Formula & Symmetry & lab value & Method & Result \\
\hline
triclinic Zr$_3$Lu$_4$O$_{12}$ & P1 & - & DFT (r2SCAN) & electron density-of-states effective mass 4.9 mₑ; effective conduction band density of states (300 K) 2.7e+20 per cm³; energy separation to the next conduction band 0.12 eV; hole effective mass m$_h$* 10 mₑ; density-of-states mass m$_d$* for holes 14 mₑ; effective density of states in the valence band at room temperature 1.3e+21 per cm³ \\
CaNiCu2 & R-3m & - & DFT (r2SCAN) & unscreened Drude plasma frequency ħω_p 4.00 eV; lowest of the three principal unscreened plasma energies 3.87 eV; energy of the lowest-lying plasmon 9.79 eV; Q$_{LSP}$ (−ε′/ε″) at 633 nm 0.34; fraction of incident sunlight absorbed by an opaque specimen 36 %; daylight transmittance of a 10 nm film 28 % \\
tetragonal EuCaH$_2$Cl$_2$ & P4mm & - & r2SCAN shifted to the HSE06 gap & n$_∞$ 1.92; high-frequency relative permittivity 3.68; refractive index at 589 nm 1.99; long-wavelength Δn 0.038; double refraction for 589 nm light 0.061; direct optical absorption onset E$_{onset}$ at 1 μm⁻¹ 2.64 eV \\
tetragonal Zn$_2$PdMg$_5$ & I4/mcm & - & DFT (r2SCAN) & bulk modulus K 58 GPa \\
orthorhombic Ni$_3$Sc$_2$Si$_5$ & Cmc2$_1$ & - & DFT (r2SCAN) & atomic volume 14 A^3/atom \\
rhombohedral Bi$_3$Y$_8$SbTe$_4$ & R-3m & - & r2SCAN+rVV10 & calculated band gap including spin-orbit coupling 0.00 eV \\
tetragonal HfPtNiO$_6$ & P4$_2$nm & - & r2SCAN+U shifted to the HSE06 gap & calculated absorption onset relative to the band gap 0.01 eV; direct optical absorption onset E$_{onset}$ at 10 μm⁻¹ 0.76 eV; α at 589 nm (direct transitions only) 53 per μm; ideal solar conversion efficiency of a 0.5 micron thick PV cell without phonon-assisted absorption 23.6 % \\
tetragonal InAu$_4$Ag$_4$ & I4/mmm & - & DFT (r2SCAN) & DOS at the Fermi level 0.28 per eV per atom \\
K3Tl3MgBr8 & R-3m & - & r2SCAN+rVV10 & main component V$_{zz}$ of the EFG tensor at K 1.20 ×10²¹ V/m²; asymmetry parameter η of the K EFG tensor 0.54; K quadrupolar coupling constant C$_Q$ (absolute value) 1.75 MHz; highest-frequency K NQR line 0.916 MHz; main component V$_{zz}$ of the EFG tensor at Tl 6.54 ×10²¹ V/m²; asymmetry parameter η of the Tl EFG tensor 0.63 \\
Mg6PdPt5 & Cmmm & - & DFT (r2SCAN) & first-neighbor distance r(Mg–Pd) 2.73 Å; first-neighbor distance r(Mg–Pt) 2.73 Å \\
trigonal Pt$_4$Pd$_7$Rh & P-3m1 & - & DFT (r2SCAN) & 4d orbital population per Rh atom (occupied states) 8.1; normalized first moment of the occupied Rh 4d projected density of states about E$_F$ -2.67 eV; 4d orbital population per Pd atom (occupied states) 9.2; normalized first moment of the occupied Pd 4d projected density of states about E$_F$ -2.71 eV; 5d orbital population per Pt atom (occupied states) 8.9; normalized first moment of the occupied Pt 5d projected density of states about E$_F$ -3.25 eV \\
monoclinic AgLiKI$_3$ & P2$_1$/m & - & r2SCAN+rVV10 & average atomic basin volume of potassium from Bader analysis 22.3 Å³; average atomic basin volume of lithium from Bader analysis 4.1 Å³; average atomic basin volume of silver from Bader analysis 21.6 Å³; average atomic basin volume of iodine from Bader analysis 50.2 Å³ \\
orthorhombic AlCu$_2$Pd$_5$ & Pbam & - & DFT (r2SCAN) & absorptive part of the interband relative permittivity at 3 eV 10; absorptive part of the interband relative permittivity at 5 eV 5.3 \\
SrZn2Sb2 & Amm2 & SrZn2Sb2 (P-3m1): band gap 0.27 eV (polycrystal, thermal gap from the Seebeck maximum) & hybrid DFT (HSE06) & calculated band gap including spin-orbit coupling 0.00 eV \\
orthorhombic FeLiNa$_4$F$_8$ & Cmmm & - & r2SCAN+U shifted to the HSE06 gap & direct optical absorption onset E$_{onset}$ at 1 μm⁻¹ 6.05 eV; calculated absorption onset relative to the band gap 0.94 eV; direct optical absorption onset E$_{onset}$ at 10 μm⁻¹ 6.12 eV; α at 589 nm (direct transitions only) 0.00 per μm; ideal solar conversion efficiency of a 0.5 micron thick PV cell without phonon-assisted absorption 0.0 % \\
hexagonal AuScY & P-62m & - & DFT (r2SCAN) & wavelength of the reflectance dip 490 nm; dip reflectance 43 % \\
triclinic AuCeI$_6$ & P-1 & - & r2SCAN+rVV10 & heat of formation -0.8 eV per atom \\
tetragonal Hg$_2$PbSrF$_8$ & I-4m2 & - & DFT (r2SCAN) & first-neighbor distance r(Hg–F) 2.43 Å; first-neighbor distance r(Sr–F) 2.49 Å; first-neighbor distance r(Pb–F) 2.52 Å \\
cubic AlMnCrV & F-43m & - & DFT (r2SCAN) & atomic volume 13 A^3/atom \\
CaNi5 & Imma & - & DFT (r2SCAN) & plasma energy 4.30 eV; v$_F$,rms 3.31 ×10⁵ m/s; ρ$_{0λ}$ product 10.8 ×10⁻¹⁶ Ω m²; smallest principal plasma frequency 4.07 eV; ħω_p (max) 4.67 eV; ρ × λ (best axis) 8.81 ×10⁻¹⁶ Ω m² \\
rhombohedral AlPtCaSr & R3m & - & r2SCAN+rVV10 & C11 56.9 GPa; C12 43.3 GPa; C13 19.4 GPa; C33 27.3 GPa; C44 7.1 GPa; C14 3.1 GPa \\
hexagonal Sn$_3$Ru$_2$NiMg$_3$ & P-62m & - & DFT (r2SCAN) & optical dielectric constant (real part, 633 nm) 1.2; ε$_2$ at 633 nm 14 \\
tetragonal Au$_2$Ag$_2$Ca & I4/mmm & - & DFT (r2SCAN) & bulk modulus K 80 GPa \\
orthorhombic Ga$_2$Rh$_3$La$_3$ & Cmcm & - & DFT (r2SCAN) & absorptive part of the interband relative permittivity at 0.5 eV 91; absorptive part of the interband relative permittivity at 0.75 eV 63; absorptive part of the interband relative permittivity at 1 eV 45; absorptive part of the interband relative permittivity at 1.25 eV 29; absorptive part of the interband relative permittivity at 1.5 eV 22; absorptive part of the interband relative permittivity at 2 eV 19 \\